With PBEsol, we obtain for ordered In₀.₅Ga₀.₅N(010) in Pmc2₁ (5.8 Å film) a mean distance to the closest neighbouring atom of 1.953 Å, a film thickness (nucleus to nucleus) of 3.759 Å and a closest atom–atom distance of 1.913 Å. Calculations on cubic PdSe₂(111) (7.2 Å film) with r²SCAN yield a work function of 5.6 eV. Experimentally, PdSe2 (puckered pentagonal layered, Pbca) has a work function of 4.88 eV (film, 20 layers, Kelvin probe force microscopy). Calculations on Ge₄S₂SeTe(010) in Cm (5.9 Å film) with PBE (remark: doubtful: it includes the strain energy of another functional's geometry) yield a surface energy γ of 0.3 J/m^2. Calculations on Br₂GeLa₂ in R3̄m with r²SCAN+D3(BJ) yield a calculated band-gap energy of 0.6 eV. Calculations on a sheet of TaNI in P3m1 (2 layers) with PBE+D3(BJ) yield a calculated band-gap energy of 0.0 eV. Calculations on SnSi5N8 in Pm with PBEsol yield a compression modulus of 184 GPa. With PBEsol, we obtain for the (110) surface of Ga3AsSb2 in Cmc21 (4.1 Å film) an ionization energy of 5.3 eV. Calculations on Bi2Sb2Se3Te3 in C2/m with PBE+D3(BJ) yield a mean interlayer d-spacing of 9.695 Å.